Simulation summary

Q: What does r2SCAN+SOC give for hexagonal TiN (titanium nitride) [P6̄m2] (at the lattice parameters of MoN)?
A: The calculated VBM–CBM gap is 0.00 eV.
Measurements on unstrained TiN (rock-salt (B1), Fm-3m) find a band gap of 0 eV (a metal, no gap).

Q: What does HISS+SOC give for orthorhombic GaPt₃Y₄ [Pmm2]?
A: The calculated VBM–CBM gap is 0.00 eV.

Q: What does HSE give for monoclinic ordered Rh₅Sn₀.₅Ge₂.₅ [Pm] (biaxially strained by -3% in the (001) plane)?
A: The calculated VBM–CBM gap is 0.00 eV.

Q: What does DFT-LDA give for rhombohedral MoNbS₄ [R3m] (pressure: 3 GPa)?
A: The calculated VBM–CBM gap is 0.00 eV.

Q: What does r²SCAN give for trigonal IrRhCo₈ [P3m1]?
A: The net spin moment is 1.52 Bohr magnetons per atom.

Task: estimate the r²SCAN result for hexagonal ordered Sn₀.₅Ge₀.₅ [P6₃mc].
Answer: longitudinal sound velocity vl (polycrystalline) 4.314 km s⁻¹, polycrystalline transverse sound velocity 2.554 km s⁻¹ and Debye temperature from elastic wave velocities 274.9 K

Task: estimate the GGA-PBEsol result for MnHg3Se4 [P-43m] (+1% biaxial strain in the (111) plane, other dimensions held).
Answer: average nearest-neighbor distance ⟨dNN⟩ 2.572 angstrom, shortest bond length from Mn to its first coordination sphere 2.507 angstrom and longest Mn–neighbour distance in the first coordination sphere 2.512 angstrom

Task: estimate the HSEsol result for ScNi2 [Fd-3m].
Answer: calculated VBM–CBM gap 0.00 eV

Task: estimate the DFT-LDA result for TaMn4Au [F-43m] (remark: doubtful).
Answer: volume per atom 12.2 Å3/atom

Q: What does PET-OMat-S (machine-learned potential) give for 9R-ZnS [R3m]?
A: The second-order elastic constant C44 is 30.65 GPa, the Poisson's ratio νH in the Hill approximation is 0.290, the longitudinal sound velocity vl (polycrystalline) is 5.442 km s⁻¹, the polycrystalline transverse sound velocity is 2.957 km s⁻¹ and the Debye temperature from elastic wave velocities is 360.5 K.
Experimentally, ZnS (cubic, F-43m) has a Debye temperature of 330 K. Experimentally, ZnS (phase not stated) has a Poisson's ratio of 0.29. Experimentally, ZnS (sphalerite, F-43m) has a longitudinal speed of sound of 5.31 km/s and a transverse speed of sound of 2.56 km/s (mean value for mineral).

Task: estimate the GGA-PBEsol result for MnRhCoSi [F-43m] (-2% biaxial strain in the (001) plane).
Answer: DOS within ~0.2 eV of EF 0.379 states/eV per atom, average Fermi velocity 4.482 10⁵ m/s, near-EF spin polarization 37.20 %, highest spin moment of any atom 3.265 μB, magnetocrystalline anisotropy per atom (positive favours an easy axis over an easy plane) 0.076 meV per atom and Ku 1.029 MJ/m³

Q: What does LAK give for InAlAs2 [P3m1] (-1% biaxial strain in the (11-20) plane)?
A: The volume per atom is 26.2 Å3/atom.

Task: estimate the MACE-MPA-0 (machine-learned potential) result for tetragonal Cu₄Sc₃ [I4/mmm].
Answer: volume per atom 16.5 Å3/atom

Q: What does M08-HX give for orthorhombic HgYCsSe₃ [Cmcm] (+0.75% strain applied along the [010] axis)?
A: The calculated VBM–CBM gap is 4.58 eV.
As measured, unstrained HgYCsSe3 (Cmcm) has a band gap of 2.54 eV (single crystal, (001) face, single-crystal optical absorption).

Q: What does PET-OMat-S+D3(BJ) (machine-learned potential) give for triclinic CH₂As₄ [P1] (remark: doubtful: it relaxed to a cell whose proportions differ from the given one's by over 8%; without LO-TO splitting)?
A: The top zone-centre optical mode is 2995 cm-1.

Task: estimate the HSE result for trigonal ordered MnHgSe₀.₅Te₁.₅ [P3m1].
Answer: highest spin moment of any atom 4.508 μB